Relaxed structures from a DFT study of interstitial Fe in C (Fd-3m)

They can include metastable forms, forms that only their symmetry keeps from distorting, and reference structures, such as a clean host or a free molecule. Many lattices were held, and may come from another functional.

A supercell with the defect (64 C and 1 Fe atoms, charge +2), relaxed in r2SCAN:
65
Lattice="0 0 7.1222 0 -7.1222 0 7.1222 0 0" pbc="T T T"
C 5.551 -4.697 0.411
C 3.981 -3.09 0.441
C 2.246 -1.353 0.445
C 5.762 -1.358 0.428
C 3.984 -6.66 0.469
C 2.255 -4.861 0.472
C 0.438 -3.101 0.453
C 0.646 -6.644 0.681
C 1.334 -3.995 1.343
C 3.119 -2.222 1.337
C 6.673 -2.222 1.336
C 4.906 -0.436 1.325
C 3.115 -5.777 1.368
C 4.866 -3.95 1.406
C 1.392 -0.516 1.365
C 6.816 -5.89 1.498
C 5.804 -6.702 2.248
C 4 -4.893 2.249
C 2.228 -3.112 2.229
C 5.787 -3.096 2.243
C 0.45 -1.36 2.232
C 4.012 -1.33 2.219
C 2.252 -6.673 2.251
C 0.461 -4.869 2.261
C 1.363 -5.787 3.127
C 4.896 -5.791 3.111
C 3.114 -4.005 3.122
C 6.677 -3.999 3.12
C 1.337 -2.232 3.118
C 4.894 -2.223 3.112
C 6.687 -0.478 3.116
C 3.12 -0.448 3.113
C 0.481 -6.704 3.976
C 3.989 -6.678 3.986
C 2.238 -4.898 4.004
C 5.778 -4.904 3.99
C 0.444 -3.114 3.994
C 4.003 -3.114 4.001
C 5.791 -1.362 3.98
C 2.23 -1.339 4.004
C 6.689 -5.831 4.784
C 4.826 -0.476 4.84
C 3.112 -5.788 4.888
C 1.361 -3.982 4.871
C 4.889 -4.008 4.885
C 3.11 -2.228 4.894
C 6.678 -2.238 4.869
C 1.347 -0.453 4.897
C 5.821 -6.914 5.586
C 0.516 -4.826 5.716
C 2.241 -6.686 5.794
C 3.971 -4.881 5.759
C 2.228 -3.104 5.788
C 5.76 -3.087 5.75
C 0.473 -1.371 5.771
C 3.983 -1.343 5.782
C 6.574 -0.608 6.537
Fe 6.612 -5.852 6.742
C 1.447 -5.776 6.721
C 3.104 -3.979 6.676
C 6.633 -3.895 6.665
C 1.343 -2.23 6.677
C 4.864 -2.227 6.667
C 3.12 -0.446 6.68
C 4.734 -5.648 6.779

A supercell with the defect (216 C and 1 Fe atoms, charge +2), relaxed in r2SCAN:
217
Lattice="0 0 10.6834 0 -10.6834 0 10.6834 0 0" pbc="T T T"
C 9.102 -8.246 0.404
C 7.532 -6.637 0.441
C 2.227 -4.893 0.447
C 5.778 -4.888 0.445
C 9.341 -4.887 0.445
C 0.448 -3.123 0.443
C 4.014 -3.123 0.447
C 7.553 -3.123 0.442
C 2.258 -1.369 0.448
C 9.324 -1.367 0.426
C 5.786 -1.334 0.447
C 4.016 -10.239 0.452
C 7.534 -10.219 0.469
C 2.271 -8.421 0.474
C 5.775 -8.448 0.452
C 0.436 -6.653 0.459
C 4.012 -6.663 0.45
C 0.661 -10.201 0.696
C 1.339 -7.553 1.348
C 4.895 -7.558 1.343
C 3.117 -5.78 1.339
C 6.662 -5.768 1.343
C 10.232 -5.768 1.349
C 1.337 -4.007 1.338
C 4.897 -4.004 1.338
C 8.451 -4.002 1.335
C 3.134 -2.243 1.339
C 6.676 -2.223 1.334
C 10.24 -2.235 1.329
C 4.9 -0.445 1.342
C 8.466 -0.437 1.327
C 3.142 -9.342 1.356
C 6.652 -9.339 1.362
C 8.422 -7.504 1.411
C 1.401 -0.525 1.372
C 10.39 -9.454 1.51
C 5.779 -10.235 2.24
C 4.017 -8.451 2.24
C 2.229 -6.666 2.234
C 5.783 -6.67 2.232
C 0.445 -4.889 2.232
C 4.008 -4.894 2.229
C 7.563 -4.887 2.23
C 2.232 -3.124 2.229
C 5.788 -3.113 2.227
C 9.346 -3.117 2.224
C 0.452 -1.364 2.244
C 4.016 -1.341 2.23
C 7.571 -1.332 2.222
C 9.368 -10.262 2.258
C 2.267 -10.235 2.261
C 7.55 -8.452 2.253
C 0.464 -8.423 2.274
C 9.345 -6.646 2.257
C 1.361 -9.346 3.148
C 4.898 -9.345 3.129
C 8.464 -9.346 3.125
C 3.12 -7.563 3.123
C 6.669 -7.56 3.132
C 10.239 -7.55 3.137
C 1.336 -5.781 3.122
C 4.895 -5.783 3.12
C 8.453 -5.77 3.132
C 3.119 -4.008 3.12
C 6.675 -4.002 3.117
C 10.238 -4.004 3.118
C 1.342 -2.242 3.125
C 4.901 -2.227 3.118
C 8.459 -2.226 3.113
C 3.135 -0.453 3.132
C 10.247 -0.473 3.142
C 6.679 -0.443 3.116
C 0.455 -10.245 4.018
C 4.015 -10.238 4.015
C 7.569 -10.24 4.007
C 2.24 -8.454 4.022
C 5.784 -8.455 4.015
C 9.35 -8.455 4.013
C 0.448 -6.668 4.017
C 4.007 -6.673 4.01
C 7.564 -6.671 4.014
C 2.229 -4.896 4.009
C 5.786 -4.894 4.007
C 9.346 -4.889 4.012
C 0.448 -3.125 4.009
C 4.009 -3.117 4.007
C 7.566 -3.115 4.003
C 9.351 -1.35 4.014
C 2.233 -1.342 4.01
C 5.79 -1.337 4.005
C 10.242 -9.35 4.898
C 3.127 -9.349 4.902
C 6.675 -9.348 4.895
C 1.34 -7.564 4.901
C 4.896 -7.565 4.899
C 8.455 -7.565 4.898
C 3.117 -5.785 4.898
C 6.673 -5.783 4.898
C 10.238 -5.782 4.899
C 1.337 -4.01 4.898
C 4.896 -4.006 4.897
C 8.455 -4.006 4.894
C 3.12 -2.23 4.898
C 6.676 -2.228 4.892
C 10.241 -2.239 4.895
C 1.345 -0.452 4.898
C 8.457 -0.451 4.893
C 4.898 -0.447 4.896
C 2.24 -10.244 5.782
C 5.78 -10.24 5.779
C 9.348 -10.245 5.777
C 0.45 -8.46 5.783
C 4.01 -8.457 5.787
C 7.561 -8.457 5.78
C 2.228 -6.675 5.787
C 5.784 -6.674 5.786
C 9.346 -6.676 5.783
C 0.446 -4.897 5.783
C 4.007 -4.896 5.786
C 7.564 -4.895 5.783
C 2.229 -3.12 5.786
C 5.786 -3.117 5.784
C 9.348 -3.125 5.778
C 0.452 -1.35 5.777
C 4.009 -1.339 5.785
C 7.562 -1.339 5.777
C 1.354 -9.352 6.66
C 8.444 -9.354 6.659
C 4.894 -9.348 6.673
C 3.122 -7.565 6.673
C 6.67 -7.566 6.671
C 10.238 -7.567 6.667
C 1.337 -5.782 6.671
C 4.895 -5.785 6.676
C 8.453 -5.785 6.67
C 3.117 -4.008 6.676
C 6.673 -4.008 6.673
C 10.237 -4.011 6.666
C 1.339 -2.233 6.674
C 4.894 -2.229 6.674
C 8.45 -2.241 6.658
C 10.243 -0.465 6.652
C 3.122 -0.449 6.676
C 6.659 -0.449 6.659
C 0.48 -10.266 7.523
C 7.534 -10.241 7.535
C 9.334 -8.466 7.543
C 9.35 -1.369 7.528
C 4.009 -10.241 7.566
C 2.241 -8.462 7.555
C 5.776 -8.455 7.558
C 0.441 -6.665 7.551
C 4.006 -6.674 7.566
C 7.559 -6.674 7.556
C 2.227 -4.897 7.565
C 5.783 -4.895 7.563
C 9.342 -4.891 7.553
C 0.448 -3.131 7.554
C 4.007 -3.119 7.564
C 7.56 -3.119 7.56
C 2.236 -1.344 7.565
C 5.779 -1.339 7.561
C 10.246 -9.395 8.339
C 6.655 -9.348 8.44
C 8.445 -7.563 8.444
C 1.363 -7.539 8.429
C 10.233 -5.769 8.439
C 8.45 -4.008 8.448
C 10.239 -2.256 8.433
C 8.378 -0.481 8.391
C 3.125 -9.348 8.458
C 4.892 -7.563 8.454
C 3.12 -5.78 8.455
C 6.67 -5.783 8.453
C 1.338 -4.011 8.453
C 4.893 -4.007 8.455
C 3.122 -2.232 8.457
C 6.66 -2.234 8.451
C 1.348 -0.457 8.454
C 4.895 -0.448 8.456
C 9.378 -10.477 9.14
C 5.779 -10.236 9.345
C 4.01 -8.453 9.35
C 0.514 -8.386 9.275
C 7.52 -8.439 9.313
C 5.771 -6.664 9.344
C 9.318 -6.632 9.311
C 0.443 -4.893 9.343
C 4.005 -4.893 9.347
C 7.553 -4.886 9.34
C 2.234 -3.126 9.345
C 5.778 -3.119 9.344
C 9.341 -3.127 9.338
C 0.477 -1.381 9.33
C 7.539 -1.352 9.341
C 4.013 -1.342 9.347
C 2.25 -10.253 9.357
C 2.237 -6.662 9.352
C 10.13 -0.616 10.088
C 4.895 -9.344 10.241
C 3.133 -7.548 10.243
C 6.646 -7.543 10.236
C 10.189 -7.449 10.231
C 1.335 -5.777 10.238
C 4.891 -5.776 10.239
C 8.437 -5.761 10.232
C 3.12 -4.009 10.238
C 6.664 -4.005 10.235
C 10.235 -4.007 10.234
C 8.43 -2.251 10.229
C 1.351 -2.247 10.238
C 4.898 -2.228 10.238
C 3.134 -0.46 10.245
C 6.667 -0.439 10.237
Fe 10.177 -9.418 10.313
C 1.456 -9.341 10.288
C 8.287 -9.205 10.339

A supercell with the defect (64 C and 1 Fe atoms, charge +2), relaxed in HSE06 with r2SCAN's correction to the forces for the k-mesh:
65
Lattice="0 0 7.0868 0 -7.0868 0 7.0868 0 0" pbc="T T T"
C 5.541 -4.694 0.43
C 3.965 -3.079 0.44
C 5.736 -1.354 0.433
C 2.234 -1.348 0.442
C 3.963 -6.636 0.465
C 2.244 -4.84 0.467
C 0.44 -3.087 0.451
C 0.622 -6.632 0.66
C 1.327 -3.976 1.336
C 3.102 -2.212 1.332
C 6.639 -2.212 1.333
C 4.878 -0.436 1.323
C 3.099 -5.75 1.358
C 4.837 -3.929 1.399
C 1.384 -0.511 1.364
C 6.758 -5.846 1.482
C 5.767 -6.668 2.238
C 2.238 -6.642 2.236
C 3.979 -4.87 2.237
C 0.46 -4.849 2.248
C 2.217 -3.098 2.217
C 5.759 -3.082 2.233
C 0.447 -1.352 2.222
C 3.991 -1.326 2.21
C 1.353 -5.757 3.11
C 4.868 -5.761 3.099
C 3.098 -3.984 3.106
C 6.642 -3.977 3.106
C 1.33 -2.218 3.103
C 4.869 -2.211 3.099
C 6.65 -0.471 3.102
C 3.102 -0.444 3.099
C 0.477 -6.67 3.956
C 3.968 -6.644 3.967
C 2.229 -4.873 3.981
C 5.75 -4.877 3.971
C 0.443 -3.096 3.972
C 3.984 -3.1 3.982
C 5.761 -1.352 3.963
C 2.219 -1.333 3.984
C 6.659 -5.792 4.764
C 1.36 -3.953 4.841
C 6.643 -2.222 4.848
C 4.802 -0.476 4.817
C 3.095 -5.758 4.865
C 4.865 -3.987 4.864
C 3.095 -2.216 4.871
C 1.337 -0.448 4.874
C 5.771 -6.863 5.579
C 3.953 -4.857 5.733
C 0.524 -4.793 5.677
C 5.734 -3.072 5.724
C 0.468 -1.364 5.741
C 2.23 -6.653 5.761
C 2.22 -3.088 5.758
C 3.964 -1.338 5.754
C 6.554 -0.595 6.529
C 3.091 -3.961 6.644
C 6.609 -3.877 6.629
C 1.336 -2.218 6.645
C 4.843 -2.215 6.637
C 3.102 -0.446 6.648
Fe 6.591 -5.811 6.697
C 1.437 -5.741 6.679
C 4.718 -5.642 6.733

A supercell with the defect (64 C and 1 Fe atoms, charge +2), relaxed in PBEsol with r2SCAN's correction to the forces for the k-mesh:
65
Lattice="0 0 7.1099 0 -7.1099 0 7.1099 0 0" pbc="T T T"
C 5.54 -4.68 0.404
C 3.976 -3.087 0.439
C 2.244 -1.354 0.443
C 5.753 -1.355 0.428
C 3.978 -6.651 0.467
C 2.253 -4.852 0.471
C 0.438 -3.096 0.452
C 0.656 -6.627 0.682
C 1.331 -3.986 1.342
C 3.113 -2.219 1.337
C 6.66 -2.216 1.335
C 4.896 -0.434 1.324
C 3.109 -5.766 1.366
C 4.856 -3.941 1.409
C 1.389 -0.52 1.364
C 6.806 -5.881 1.497
C 2.247 -6.662 2.245
C 5.793 -6.69 2.242
C 3.992 -4.884 2.245
C 2.225 -3.107 2.225
C 5.778 -3.089 2.24
C 0.449 -1.358 2.228
C 4.006 -1.328 2.215
C 0.459 -4.858 2.256
C 1.358 -5.775 3.122
C 4.885 -5.78 3.106
C 3.106 -3.996 3.118
C 6.663 -3.989 3.117
C 1.334 -2.228 3.115
C 4.883 -2.217 3.108
C 6.674 -0.476 3.112
C 3.112 -0.447 3.107
C 0.481 -6.694 3.968
C 3.979 -6.666 3.976
C 2.233 -4.89 3.996
C 5.768 -4.896 3.982
C 0.443 -3.109 3.987
C 3.996 -3.109 3.994
C 5.781 -1.358 3.974
C 2.226 -1.338 3.996
C 6.671 -5.822 4.777
C 4.81 -0.474 4.83
C 3.103 -5.778 4.88
C 1.356 -3.974 4.864
C 4.879 -4 4.877
C 3.103 -2.224 4.887
C 6.665 -2.231 4.863
C 1.343 -0.451 4.89
C 5.814 -6.902 5.567
C 3.964 -4.875 5.745
C 0.513 -4.819 5.707
C 5.749 -3.081 5.739
C 2.238 -6.676 5.783
C 2.224 -3.101 5.777
C 0.475 -1.369 5.762
C 3.975 -1.341 5.771
C 6.558 -0.606 6.524
C 1.443 -5.769 6.712
Fe 6.602 -5.842 6.73
C 3.099 -3.973 6.665
C 6.619 -3.887 6.659
C 1.341 -2.227 6.668
C 4.854 -2.222 6.656
C 3.114 -0.445 6.67
C 4.725 -5.637 6.769
